Calculated properties

monoclinic K2MnF5 (C2/m, #12) by r2SCAN+U+rVV10 (remark: the magnetic order is undecided) -> maximum local magnetic moment 3.23 μ_B, magnetization 0.33 T, energy of the lowest non-ferromagnetic order relative to the ferromagnetic state 0.0 meV per magnetic atom
tetragonal Li10CuO4(O2)2 (P-4, #81) by r²SCAN -> maximum local magnetic moment 0.54 μ_B, magnetization 0.00 T, energy of the lowest non-ferromagnetic order relative to the ferromagnetic state -82 meV per magnetic atom
tetragonal Mn4Co4C (I4/mmm, #139) by r²SCAN -> maximum local magnetic moment 2.89 μ_B, magnetization 2.04 T, magnitude of the spin polarisation of the Fermi-level density of states 38 %, energy of the lowest non-ferromagnetic order relative to the ferromagnetic state 169 meV per magnetic atom
orthorhombic BaCrO2F (Cmcm, #63) by r2SCAN+rVV10 -> theoretical band-gap energy 2.28 eV
ZrHg3SnTe (P4/nmm) by r²SCAN -> cell volume per atom 26.2 Å³ per atom
cubic Cs2PdF6 (Fm-3m, #225) by r2SCAN+rVV10 -> cell volume per atom 19.4 Å³ per atom [expt.: volume 20.25 Å³/atom (diffraction)]
trigonal BeB2O4 (P31, #144) by HSE -> theoretical smallest valence-to-conduction band separation at the same k-point 9.69 eV, crystallographic density D_x 3.18 g/cc, formation energy ΔE_cp relative to the most competing phases 15 meV/atom
MgIn3 (P63/mmc) by GGA-PBE -> formation energy from the elements -0.03 eV per atom
orthorhombic SrPbZr2S6 (Pmc21, #26) by r²SCAN -> total magnetic moment per atom 0.00 μB per atom
BaZnBiAs (I4/mmm) by r²SCAN -> cell volume per atom 28.7 Å³ per atom
tetragonal MgIn2S4 (I-4, #82) by r²SCAN -> theoretical smallest valence-to-conduction band separation at the same k-point 2.49 eV
cubic K2UTcO6 (Fm-3m, #225) by HSE -> total magnetic moment per atom 0.00 μB per atom
monoclinic CrSI (P21/m, #11) by r2SCAN+rVV10 -> total magnetic moment per atom 1.00 μB per atom
CsKSn2O3 (R32) by r2SCAN+rVV10 -> formation energy ΔE_cp relative to the most competing phases 18 meV/atom
In(OH)3 (Cc) by r²SCAN -> crystallographic density D_x 4.51 g/cc, formation energy ΔE_cp relative to the most competing phases 24 meV/atom, cohesive energy E_c 3.91 eV per atom [expt.: In(OH)3 (cubic, Im-3): density 4.4 g/cm³ (298 K)]
monoclinic LaMoBO6 (P21, #4) by GGA-PBE -> crystallographic density D_x 4.79 g/cc, formation energy ΔE_cp relative to the most competing phases 11 meV/atom, cohesive energy E_c 6.57 eV per atom
trigonal CsNaBaO2 (P-3m1, #164) by rev-vdW-DF2 -> theoretical difference between the minimum direct gap and the fundamental band gap of the freestanding monolayer 0.20 eV, monolayer ionization potential 2.07 eV, vacuum potential step across an isolated monolayer 0.00 eV, theoretical bandgap difference ΔE_g (isolated layer minus bulk crystal) -0.88 eV, net magnetic moment per unit area of a freestanding monolayer 0 μB per nm²
trigonal Sr3SCl4 (P3m1, #156) by r²SCAN -> formation energy from the elements -2.70 eV per atom
tetragonal TaMnNi2 (I-4m2, #119) by r²SCAN -> maximum local magnetic moment 3.19 μ_B, magnetization 0.77 T, magnitude of the spin polarisation of the Fermi-level density of states 58 %, energy of the lowest non-ferromagnetic order relative to the ferromagnetic state 134 meV per magnetic atom
beta-Fe2O(PO4) (I41/amd) by HSE -> total magnetic moment per atom 0.03 μB per atom
orthorhombic PbZrS3 (Pnma, #62) by r²SCAN -> theoretical smallest valence-to-conduction band separation at the same k-point 1.59 eV
CaMn4Pd3O12 (Im-3) by GGA-PBE -> maximum local magnetic moment 2.33 μ_B, magnetization 0.00 T, energy of the lowest non-ferromagnetic order relative to the ferromagnetic state -67.9 meV per magnetic atom
monoclinic CaCoSi2O6 (C2/c, #15) by GGA-PBE -> cell volume per atom 11.4 Å³ per atom [expt.: volume 11.09 Å³/atom (diffraction)]
tetragonal LaFeIrSi2 (I-4m2, #119) by r²SCAN -> maximum local magnetic moment 1.76 μ_B, magnetization 0.00 T, magnitude of the spin polarisation of the Fermi-level density of states 0.0 %, energy of the lowest non-ferromagnetic order relative to the ferromagnetic state -38 meV per magnetic atom